Calculated properties

Task: estimate the PBEsol result for a tellurium-on-sulfur substitution (site 5 of 5) in Cd6S5Se in P1, #1 (1 out of 10).
Answer: calculated largest gap near E_F 0.813 eV and calculated HOMO-LUMO gap 0.813 eV

Q: What does LDA give for Sn substituting for Ga (site 3 of 3) in Ga7P6As in R3 (1 in 14)?
A: The calculated largest gap near E_F is 1.227 eV and the calculated HOMO-LUMO gap is 0.000 eV.

Q: What does HSE06 give for In4SnSe8 in R3m, #160?
A: The calculated largest gap near E_F is 0.410 eV and the calculated HOMO-LUMO gap is 0.410 eV.

Task: estimate the r2SCAN result for a zinc-on-gallium substitution (site 1 of 2) in InGa2Al3Sb6 in Pm, #6 (1 out of 8).
Answer: calculated largest gap near E_F 1.028 eV and calculated HOMO-LUMO gap 0.000 eV

Task: estimate the revM11 result for a phosphorus-on-tellurium substitution (next to 5 La and 1 Te) in La3NTe3 in C2/m, #12 (doped with 16.7% phosphorus).
Answer: calculated largest gap near E_F 5.341 eV, calculated HOMO-LUMO gap 5.341 eV, total spin moment per cell 1 μ_B and largest atomic spin magnetic moment 0.239 μ_B

Q: What does BLYP give for a neutral V interstitial in SrVZnF6 in P312 (27-atom cell)?
A: The calculated largest gap near E_F is 0.609 eV and the calculated HOMO-LUMO gap is 0.609 eV.

Q: What does M06-SX give for a tin-on-silicon substitution in AlSiCN in P3m1, #156 (1 out of 18)?
A: The calculated largest gap near E_F is 4.386 eV and the calculated HOMO-LUMO gap is 4.386 eV.

Task: estimate the GW (G0W0 from HSE06) result for Ga substituting for Al in delafossite AgAlO2 in R-3m (1 in 7).
Answer: calculated largest gap near E_F 3.184 eV and calculated HOMO-LUMO gap 3.184 eV
In experiments on undoped AgAlO2 (3-layer polytype, R-3m), the band gap is 3.2 eV (powder, diffuse reflectance).

Task: estimate the LDA result for a lead-on-selenium substitution (site 2 of 2) in selenium dioxide in Pmc21, #26 (doped with 25% lead).
Answer: calculated largest gap near E_F 1.380 eV and calculated HOMO-LUMO gap 1.380 eV

Task: estimate the r2SCAN result for In substituting for Ga (3-fold site) in FeGa3 in P42/mnm (1 in 24).
Answer: calculated largest gap near E_F 0.583 eV and calculated HOMO-LUMO gap 0.583 eV

Task: estimate the HSE06 result for the neutral aluminum vacancy (site 2 of 3) in aluminum sulfide in R-3, #148 (70-site supercell).
Answer: calculated largest gap near E_F 3.026 eV and calculated HOMO-LUMO gap 0.000 eV
Experiment gives undoped Al2S3 (P61) a band gap of 4.1 eV.

Q: What does HSE06 give for a phosphorus-on-tellurium substitution (site 2 of 4) in Pb3Sn2SeTe4 in Cm, #8 (1 out of 12)?
A: The calculated largest gap near E_F is 0.471 eV and the calculated HOMO-LUMO gap is 0.000 eV.

Task: estimate the HSE06 result for an iridium-on-nickel substitution in Ba3NiO4 in R-3c, #167 (1 out of 4) (remark: doubtful).
Answer: calculated largest gap near E_F 1.163 eV

Q: What does r2SCAN give for Co substituting for Mn in FrRbMnF5 in Pmmm (1 in 4) (remark: doubtful)?
A: The calculated largest gap near E_F is 1.071 eV.

Task: estimate the HSE06 result for the neutral arsenic vacancy (site 5 of 5) in Ga4Al3P2As5 in Cm, #8 (42-site supercell).
Answer: calculated largest gap near E_F 0.835 eV, calculated HOMO-LUMO gap 0.589 eV, total spin moment per cell 1 μ_B and largest atomic spin magnetic moment 0.180 μ_B

Q: What does TASK give for In3AlN4 in Pc?
A: The calculated largest gap near E_F is 1.377 eV and the calculated HOMO-LUMO gap is 1.377 eV.

Task: estimate the HSE06 result for a 2D form of Ga6Se5S.
Answer: calculated largest gap near E_F 2.942 eV and calculated HOMO-LUMO gap 2.942 eV

Task: estimate the DD-r2SCANH result for Cd6SSe3Te2 in Pm, #6.
Answer: calculated largest gap near E_F 1.232 eV and calculated HOMO-LUMO gap 1.232 eV

Task: estimate the r2SCAN+D3(BJ)-ATM result for P substituting for Se in MgCd3S2Se2 in Amm2 (1 in 8).
Answer: calculated largest gap near E_F 1.487 eV and calculated HOMO-LUMO gap 0.000 eV

Task: estimate the B1WC result for K5CoPoO2 in P4/mmm, #123 (remark: doubtful).
Answer: calculated largest gap near E_F 1.881 eV

Task: estimate the HSE06 result for In6GaAlP8 in R3m, #160.
Answer: calculated largest gap near E_F 1.453 eV and calculated HOMO-LUMO gap 1.453 eV

Task: estimate the DD-r2SCANH result for Pb substituting for Y in delafossite YCuO2 in R-3m (1 in 7).
Answer: calculated largest gap near E_F 3.344 eV, calculated HOMO-LUMO gap 1.243 eV, total spin moment per cell 1 μ_B and largest atomic spin magnetic moment 0.180 μ_B
In experiments on undoped YCuO2 (phase not stated), the optical gap is 3.5 eV.

Q: What does HSE06 give for a neutral P-on-N antisite (site 2 of 4) in GaAl5N4P2 in P3m1 (36-atom cell)?
A: The calculated largest gap near E_F is 0.416 eV and the calculated HOMO-LUMO gap is 0.416 eV.

Q: What does rSCAN give for MgCd2S3 in Cm, #8?
A: The calculated largest gap near E_F is 2.189 eV and the calculated HOMO-LUMO gap is 2.189 eV.

Q: What does PBEsol give for a phosphorus-on-sulfur substitution (site 8 of 8) in Cd2HgZn5S8 in Cm, #8 (doped with 6.25% phosphorus)?
A: The calculated largest gap near E_F is 0.998 eV and the calculated HOMO-LUMO gap is 0.000 eV.

Q: What does r2SCAN-L give for a bromine-on-sulfur substitution (2-fold site) in PdGeS2Se in C2/m, #12 (1 out of 12)?
A: The calculated largest gap near E_F is 1.120 eV and the calculated HOMO-LUMO gap is 0.000 eV.

Task: estimate the GW (G0W0 from PBEsol) result for neutral yttrium on the indium site in InYAl2N4 in P3m1, #156 (32-atom supercell, +3% in-plane biaxial strain, (0001)-oriented in the ordered crystal's frame).
Answer: calculated largest gap near E_F 2.444 eV and calculated HOMO-LUMO gap 2.444 eV

Task: estimate the HSE06 result for Mg substituting for Sn in Ca2SnO4 in Pbam (1 in 4) (remark: doubtful: the cell isn't fully relaxed).
Answer: calculated largest gap near E_F 3.075 eV, calculated HOMO-LUMO gap 1.188 eV, total spin moment per cell 2 μ_B and largest atomic spin magnetic moment 0.756 μ_B
Measurements on undoped Ca2SnO4 (Pbam) find a band gap of 5.05 eV.

Task: estimate the HSE06 result for KNaEuNbO5 in P4/nmm (remark: doubtful).
Answer: calculated largest gap near E_F 3.567 eV

Q: What does B1WC give for a bismuth-on-lead substitution in FrPbF3 in R3c, #161 (1 out of 6)?
A: The calculated largest gap near E_F is 1.988 eV, the calculated HOMO-LUMO gap is 1.501 eV, the total spin moment per cell is 1 μ_B and the largest atomic spin magnetic moment is 0.380 μ_B.

Q: What does HSE06 give for a carbon-on-oxygen substitution (site 3 of 3) in tantalum pentoxide in Pmmn, #59 (doped with 5% carbon) (remark: doubtful: the run may have ended in a false, metastable or unconverged electronic or spin state)?
A: The calculated largest gap near E_F is 1.151 eV, the calculated HOMO-LUMO gap is 1.151 eV and the largest atomic spin magnetic moment is 0.002 μ_B.
When undoped Ta2O5 (phase not stated) is measured, the band gap is 3.85 eV (crystalline).

Task: estimate the DD-RSH-CAM result for mercurous tungstate in C2/c, #15.
Answer: calculated largest gap near E_F 3.097 eV and calculated HOMO-LUMO gap 3.097 eV